Calculated properties

compound & space group & experimental value & theory & net magnetization [Bohr magnetons per atom] \\
\hline
Mn3As2 & Cmc21 & Mn3As2 (C2/m): net moment 0.198 μB/atom (in a field of 10 kOe, at a low temperature, by magnetometry, on a powder) & r2SCAN meta-GGA & 0.00 \\
Sr$_{3}$YMg$_{4}$ & P4/mmm & - & r2SCAN meta-GGA & 0.03 \\
ScNb$_{4}$Mn$_{5}$ & P4/mmm & - & r2SCAN meta-GGA & 0.52 \\
GdVOSe$_{2}$ & C2/m & - & r2SCAN meta-GGA & 0.00 \\
Sc$_{3}$Zr$_{2}$ & C2/m & - & r2SCAN meta-GGA & 0.27 \\
LaMo2O6 & P21 & - & r²SCAN+U & 0.00 \\
Fr$_{2}$MnCl$_{5}$ & I4mm & - & r²SCAN+U+rVV10 & 0.50 \\
NaAgMoCl6 & P-31c & - & r²SCAN+U & 0.22 \\
Sc$_{3}$Zr$_{3}$MnTe$_{2}$ & P-62m & - & r2SCAN meta-GGA & 0.00 \\
YFeNi & Imma & - & r2SCAN meta-GGA & 0.78 \\
UPuCl$_{6}$ & R-3 & - & r²SCAN+U & 1.00 \\
ScFeRh4Ga2 & P4/mmm & - & r2SCAN meta-GGA & 0.00 \\
BaZnWF7 & P21/c & - & r²SCAN+U & 0.00 \\
Tl6ReCl12 & R-3 & - & r²SCAN+rVV10 & 0.05 \\
Ag$_{5}$Br$_{5}$F$_{2}$ & C2/m & - & r2SCAN meta-GGA & 0.00 \\
Mg$_{14}$CoFeO$_{16}$ & Pmmm & - & r²SCAN+U & 0.00 \\
MgPu$_{2}$O$_{8}$ & C2/m & - & r2SCAN meta-GGA & 0.00 \\
Y2MnRh3 & R-3m & - & r2SCAN meta-GGA & 0.00 \\
YFe$_{11}$Si & C2/m & - & r2SCAN meta-GGA & 2.11 \\
Tl$_{2}$CaUTe$_{4}$ & P2/m & - & r²SCAN+rVV10 & 0.00 \\
MnGeF$_{4}$ & C2/c & - & r²SCAN+U & 0.00 \\
CrNiPt$_{2}$ & Pmmm & - & r2SCAN meta-GGA & 0.00 \\
RbMgCrCl6 & P312 & - & r²SCAN+U+rVV10 & 0.33 \\
CsPu$_{2}$F$_{8}$ & C2/m & - & r²SCAN+U & 0.82 \\